| formula | symmetry | system | observed | functional | remark | result |
|---|---|---|---|---|---|---|
| GeS2 | I-42d | +2.4% (110) biaxial strain | - | MACE-MPA-0 (machine-learned potential) | - | strain energy 3.711 meV per atom; average of the two in-plane principal stresses (tension taken as positive) 0.985 GPa |
| Ir2CdGa | P4/mmm | - | - | r²SCAN | - | wavenumber of the lowest-lying optical phonon at the Brillouin zone centre (negative if imaginary) 90.26 cm⁻¹ |
| TaIrAuNi | I-4m2 | - | - | BEEF-vdW | - | D(E) averaged from about 0.2 eV below to about 0.2 eV above EF 0.466 states/eV per atom; average band velocity magnitude at EF 4.278 10⁵ m/s |
| Sc2CrN3 | C2/m | - | - | DFT-LDA | doubtful: it includes the strain energy of another functional's geometry | E_form -1.99 eV per atom |
| GaAlAsSb | P3m1 | pressurized to 6 GPa | - | DFT-LDA | - | atomic volume 23.1 Å³ per atom |
| Na2PbI4 | Cmmm | - | - | TASK | doubtful | orientationally averaged effective hole mass (harmonic average) 1.165 m₀ |
| GaAlS3 | R3c | - | - | GGA-PBEsol | without LO-TO splitting | highest Γ-point phonon frequency 393 cm⁻¹ |
| La2Ru2Zn | Immm | - | - | WC | - | E_form -0.23 eV per atom |
| C15 TaV2 | Fd-3m | -1% uniaxial strain along [110] | unstrained TaV2 (Fd-3m): volume 15.29 Å³/atom (diffraction) | HISS | - | atomic volume 14.6 Å³ per atom |
| MgAgZn2 | Cmmm | - | - | HSE | - | calculated electronic band gap 0.00 eV |
| NaBiSn2O6 | R3 | - | - | SevenNet-0 (machine-learned potential) | - | E_form -1.58 eV per atom |
| SrGa4O7 | C2/c | +1.6% uniaxial strain along [001], other dimensions held | - | r²SCAN | - | strain energy 2.057 meV per atom; uniaxial stress σ (positive in tension) 2.888 GPa |
| NbNi3 | Pm-3n | - | - | PET-OMat-S (machine-learned potential) | without LO-TO splitting | highest Γ-point phonon frequency 354 cm⁻¹ |
| CaThI2Br4 | C2 | - | - | rVV10 | - | compression modulus 17 GPa |
| Al2B2P3As | P3m1 | +1.5% shear strain between [0001] and [11-20] | - | HISS | - | calculated smallest direct gap 1.446 eV; strain energy 0.619 meV per atom; tangential stress 0.818 GPa |
| TiVRu2Si4 | P4/mmm | - | - | LDA (VWN) | - | D(E) averaged from about 0.2 eV below to about 0.2 eV above EF 0.597 states/eV per atom |
| MgAg2GeSe4 | I-4 | - | - | HSE | - | unit-cell parameter a 6.043 angstrom; lattice parameter c 11.42 angstrom; D_calc 5.004 g cm⁻³; average distance from each atom to its closest neighbor 2.474 angstrom; shortest Se–neighbor distance in the first coordination shell 2.374 angstrom; d_max from Se to its first coordination shell 2.702 angstrom |
| Ta3W5 | Im-3m | - | - | r²SCAN | - | calculated electronic band gap 0.00 eV |
| Li2B2ZrO6 | R-3m | - | - | r²SCAN | - | orientationally averaged effective hole mass (harmonic average) 1.668 m₀ |
| ordered ZnTe0.2Se0.8 | Immm | - | - | r²SCAN | - | E_form -0.46 eV per atom |
| BaCaPtO3 | C2/m | - | - | r²SCAN | - | calculated electronic band gap 1.12 eV |
| ZnC4H4Se4 | C2 | - | - | r²SCAN | - | calculated electronic band gap 2.05 eV |
| YGa4ScN6 | P3m1 | - | - | WC | doubtful | orientationally averaged effective hole mass (harmonic average) 1.200 m₀ |
| InAl3B2As6 | P3m1 | on the lattice of InAl3B2P6 | - | N12 | - | D(E) averaged from about 0.4 eV below to about 0.4 eV above EF 0.084 states/eV per atom |
| SrNi2Ge | P6_3/mmc | - | - | MACE-MPA-0 (machine-learned potential) | - | E_form -0.42 eV per atom |
| ZrTiAg | I4mm | - | - | r²SCAN | - | atomic volume 19.1 Å³ per atom |
| chalcopyrite MgSiAs2 | I-42d | - | optical gap 1.83 eV (at an unstated temperature) | HSE | - | calculated smallest direct gap 1.813 eV |
| Al4AsS3 | I4/mmm | - | - | GGA-PBEsol | - | atomic volume 17.0 Å³ per atom |
| AgAlSiS4 | I-4 | +1% (001) biaxial strain | - | N12 | - | static dielectric constant ε0 7.5 |
| MgPt4PdSb | P4/mmm | - | - | PET-OMat-S (machine-learned potential) | - | C44 66.65 GPa; Poisson's ratio νH in the Hill approximation 0.327; longitudinal wave speed cL in a polycrystal 4.129 km s⁻¹; speed of sound (shear waves, polycrystal) 2.093 km s⁻¹; Debye temperature derived from elastic moduli 269.9 K |
| HfNb3 | Fm-3m | - | - | GGA-PBEsol | - | D(E) averaged from about 0.2 eV below to about 0.2 eV above EF 1.627 states/eV per atom; average band velocity magnitude at EF 4.601 10⁵ m/s; Voigt–Reuss–Hill shear modulus 29.46 GPa; Hill-averaged Young's modulus 83.25 GPa; C11 211.0 GPa; C12 133.5 GPa |
| Pb4CdHgS4Se2 | P1 | - | - | MS1 | - | conduction-band effective mass 0.27 m₀ |